InSc2YN4 (I-4m2, tetragonal), Zr incorporated on the Sc sublattice (Zr_{Sc}) (site 2 of 2), 1 out of 8 by GGA-PBE => calculated widest band gap in the vicinity of the Fermi level 0.771 eV, calculated highest occupied to lowest unoccupied eigenvalue gap 0.000 eV
ordered W0.5Mo0.5O3 (P4mm, tetragonal), N incorporated on the O sublattice (N_{O}) (next to 1 W), 1 out of 24 by GGA-PBEsol => net spin magnetic moment per cell 1 μB, maximum local spin moment 0.362 μB
(10-11) SnSb2S2Te2 surface (R-3m, rhombohedral), thickness t = 10.6 Å by r2SCAN meta-GGA => average nearest-neighbour interatomic distance 2.697 Å, slab thickness between the outermost nuclei 11.31 Å, min. internuclear distance 2.347 Å
Fe6AlAsN2 (I-42m), (100) surface, 7.8 Å film by r2SCAN meta-GGA => total magnetic moment per atom 1.36 μB/atom
Ta2O2F3 (C2/c, monoclinic), Sb incorporated on the Ta sublattice (Sb_{Ta}), 1 out of 8 by GGA-PBE (remark: doubtful) => density of states within about 0.4 eV of the Fermi energy 0.253 states/eV per atom
Pb6Sn4SeS3Te6 (C2) by GGA-PBEsol (remark: doubtful: the cell and its end members may not have kept one structure) => alloy formation enthalpy from the Imm2 parent compounds Pb3Sn2Se2Te3 and Pb3Sn2S2Te3 0.707 meV/atom
(100) Ge2Si surface (Imma, orthorhombic), H-terminated 4.0 Å slab by GGA-PBEsol => surface energy γ relative to the bulk crystal and gas-phase H2 0.284 J/m²
(010) AlIn2Sb2As surface (Imm2, orthorhombic), thickness t = 6.6 Å by GGA-PBE => calculated smallest valence-to-conduction band gap at the same k-point 0.655 eV
ordered Cd0.5Hg0.5S0.5Se0.5 (P3m1, trigonal) by GGA-PBEsol => average volume per atom 26.9 A^3/atom
CuCoBa4Hg2O8 (I4/mmm, tetragonal) by GGA-PBEsol => total magnetic moment per atom 0.11 μB/atom
Sn4Pd (Ccce, orthorhombic) by GGA-PBE (remark: doubtful: it includes the strain energy of another functional's geometry) => ΔEf -0.22 eV atom⁻¹ [expt.: formation enthalpy -135 kJ/mol, or -0.2798 eV/atom]
VNbTiWO8 (Pm, monoclinic) by PET-OMat-S (machine-learned potential) => average volume per atom 11.6 A^3/atom
ordered Cd0.5Zn0.5Se0.5Te0.5 (R3m, rhombohedral) by GGA-PBEsol => average volume per atom 27.9 A^3/atom
MoS2, neutral S vacancy in a sheet, under +1.5% of biaxial strain in its plane, 36-atom cell, S-rich by GGA-PBE (remark: doubtful: it includes the strain energy of another functional's geometry) => energy of formation 2.62 eV
Ga3In3P4As2 (P3m1, trigonal) by GGA-PBE => unit cell dimension a 4.094 Å, c lattice constant 20.33 Å
K3RbH4 (Pm-3m) by GGA-PBE => average volume per atom 24.5 A^3/atom
CdPSe3 (R-3), sheet, 2 layers by rev-vdW-DF2 => electron affinity 4.69 eV
Sc2YN3 (P-3m1, trigonal) by GGA-PBE => density of states within about 0.4 eV of the Fermi energy 0.037 states/eV per atom
HfTi2N3 (P2/m) by MACE-MPA-0 (machine-learned potential) => bulk modulus 256 GPa
(11-20) AlGaO3 surface (R-3, rhombohedral), thickness t = 7.4 Å by GGA-PBE => surface energy σ 1.52 J/m²
(110) thortveitite-type Lu2Si2O7 surface, thickness t = 5.3 Å by PET-OMat-S (machine-learned potential) => surface energy σ 1.07 J/m²
AgSe (F-43m), (110) surface, 8.3 Å film by PET-MAD-S 1.6 (machine-learned potential) => surface energy σ 0.34 J/m²
(001) orthorhombic TiCaO3 surface (Pnma, orthorhombic), thickness t = 10.7 Å by GGA-PBEsol => calculated smallest valence-to-conduction band gap at the same k-point 2.763 eV [expt.: bulk TiCaO3 (orthorhombic perovskite, Pnma): smallest direct gap 3.5 eV (Gamma-Gamma, approximate)]
(11-20) Ti2CN surface (R-3m, rhombohedral), thickness t = 7.5 Å by GGA-PBEsol => E_vac − EF 3.70 eV